DFT results

When Ga7P2As2Sb3 (R3m, no. 160) (at the lattice parameters of In7P2As2Sb3) is calculated with r2SCAN, the average distance from each atom to its closest neighbor is 2.626 angstrom and the average of the 4 shortest interatomic distances from the Ga site is 2.707 angstrom. When KPN2 (Fd-3m) (on the lattice of RbPN2) is calculated with HSE06, the computed VBM–CBM gap is 3.74 eV. When Cu2Sc2STe3 (C2, no. 5) ((100)-plane biaxial strain: +1%) is calculated with r2SCAN+D3(BJ), the strain energy Es is 1.373 meV per atom and the direction-averaged in-plane stress σip (positive for tension) is 0.953 GPa. When YScCu2Ga2 (P-3m1) (at 9 GPa) is calculated with r2SCAN, the unit-cell edge length a is 4.170 angstrom, the lattice parameter c is 6.530 angstrom, the calculated density is 6.762 g/cm3, the average distance from each atom to its closest neighbor is 2.572 angstrom, the minimum first-shell distance around Ga is 2.408 angstrom and the first-shell Ga bond distance (max.) is 2.408 angstrom. We ran mBEEF on CrBiO4 (C2/c, no. 15) and found that its average DOS within approximately ±0.4 eV of the Fermi level is 0.280 states/eV per atom, its spin polarisation near the Fermi level is 99.99 % and its largest atomic spin magnetic moment is 1.056 Bohr magnetons. We ran PBEsol on YLuZr (P3m1, no. 156) and found that its volume per atom is 26.3 Å^3/atom. When tetragonal Pt2Si ((100)-plane biaxial strain: -1.2%) is calculated with HSE12 (remark: without LO-TO splitting), the highest optical phonon frequency at Γ is 344 cm⁻¹. Experimentally, PtS2 (P-3m1) has a volume of 18.26 Å³/atom (diffraction). When PtS2 (P63mc, no. 186) is calculated with LDA, the volume per atom is 17.8 Å^3/atom. When YCoIrGe2 (I-4m2, no. 119) is calculated with PBEsol, the lowest Γ-point phonon frequency excluding acoustic modes (imaginary reported as negative) is 116.9 cm⁻¹. When TiHfSb (I4/mmm, no. 139) is calculated with PBEsol, the volume per atom is 20.1 Å^3/atom. When Al6P5As (C222, no. 21) is calculated with PET-MAD-S 1.6 (machine-learned potential), the modulus of rigidity (Hill average) is 46.14 GPa, the Young's modulus (Voigt–Reuss–Hill average) is 115.5 GPa, the Poisson's ratio (Hill) is 0.252, the Vickers hardness predicted by an empirical model is 6.966 GPa, the polycrystalline longitudinal sound velocity is 7.323 km s⁻¹ and the polycrystalline transverse sound velocity is 4.218 km s⁻¹. When InGa4Sb5 (R3m, no. 160) (external pressure of 4.5 GPa) is calculated with r2SCAN, the volumetric strain is -7.200 %.